DFT results

| Crystal | Space group | Case | Functional | Remark | Result | measured |
|---|---|---|---|---|---|---|
| orthorhombic HfLaNO<sub>2</sub> | Pmma | at 2.5 GPa | PBEsol | - | computed smallest direct gap 1.270 eV | HfLaNO2 (Pnma) at ambient pressure: band gap = 3.35 eV |
| Sc2Sb2Se3Te3 | Pm | at 4 GPa | SevenNet-l3i5 (machine-learned potential) | - | volume 27 Å³/atom | - |
| tetragonal Ag<sub>8</sub>Ge | I4/mmm | - | r²SCAN | - | bulk modulus 100 GPa | - |
| tetragonal CTe<sub>2</sub> | P4<sub>2</sub>/mnm | - | r2SCAN+rVV10 | - | mean electron mass 0.61 m_e | - |
| Ruddlesden–Popper Cd<sub>2</sub>K<sub>3</sub>F<sub>7</sub> | - | - | PET-MAD-S 1.6 (machine-learned potential) | - | lowest optical phonon at the zone centre (negative if imaginary) -32.73 cm⁻¹ | - |
| ScTi3Bi2P2 | P3m1 | P3m1 order with 26% unlike pairs | HSE06 | doubtful: it includes the strain energy of another functional's geometry | energy of formation -0.9 eV/atom | - |
| Cr2NiAu | P4/mmm | +2.4% uniaxial strain along [110] | vdW-DF | - | density of states within about 0.4 eV of the Fermi level 1.097 states/eV per atom; largest spin moment on one atom 2.501 μB | - |
| tetragonal Li<sub>3</sub>SbS<sub>4</sub> | I4/mmm | at 6 GPa | HSE06 | - | computed band gap 0.0 eV | - |
| tetragonal ZnCa | P4/mmm | - | r²SCAN | - | density of states within about 0.4 eV of the Fermi level 0.643 states/eV per atom | - |
| tetragonal Sn<sub>5</sub>CuCo<sub>4</sub> | P4/mmm | - | PBEsol | - | net moment 0.2 μB/atom | - |
| monoclinic Cu<sub>2</sub>Rb<sub>2</sub>Cs<sub>2</sub>PAs | Pm | - | PET-OMat-S (machine-learned potential) | - | energy of formation -0.3 eV/atom | - |
| tetragonal ZnCd<sub>4</sub>S<sub>5</sub> | I-4m2 | - | PET-MAD-S 1.6 (machine-learned potential) | - | energy of formation -0.9 eV/atom | - |